Within r2SCAN meta-GGA, Ga2Ir (Immm, no. 71) is found to have a formation energy from the elements of -0.37 eV atom⁻¹.
Within vdW-DF3-opt1, BiLaRb2Te2S2 (P2/m, no. 10) (remark: doubtful) is found to have a conduction-band effective mass of 0.24 m₀.
WSiC2 (R3m, no. 160) was studied in sX-LDA, where its electronic density of states near the Fermi level (within about 0.2 eV) equals 0.300 states/eV per atom and its ⟨vF⟩ equals 4.363 10⁵ m/s.
SrHfF6 (R-3m) (on the lattice of SrTiF6) was studied in r2SCAN meta-GGA, where its lowest optical phonon frequency at Γ (imaginary shown as negative) equals -111.5 cm^-1, its average electronic part of the relative permittivity equals 2.384, its direction-averaged n(0) equals 1.544 and its birefringence (ne − no) equals 0.029.
Within PET-OMat-S (machine-learned potential), KSbTe2 (R-3m, no. 166) is found to have a Hill shear modulus of 14.87 GPa, a VRH-averaged elastic modulus E of 37.45 GPa, an elastic modulus C11 of 49.20 GPa, an elastic modulus C12 of 12.89 GPa, an elastic modulus C13 of 17.24 GPa and an elastic modulus C33 of 40.29 GPa.
Nb2V (P-3m1, no. 164) was studied in LDA+SOC, where its electronic density of states near the Fermi level (within about 0.2 eV) equals 1.661 states/eV per atom.
Within HISS, herzenbergite (SnS) ((001) biaxial strain, ε = +3%) is found to have a calculated smallest direct gap of 2.115 eV, a strain energy of 5.345 meV/atom and a ⟨σ∥⟩ (tension positive) of 1.085 GPa. In the lab, unstrained SnS (orthorhombic, Pnma) shows a smallest direct gap of 1.3 eV (approximate).
Cr3Si-type V3Ge was studied in HSEsol, where its calculated bandgap equals 0.00 eV. Measurements on it find a band gap of 0 eV (a metal, no gap).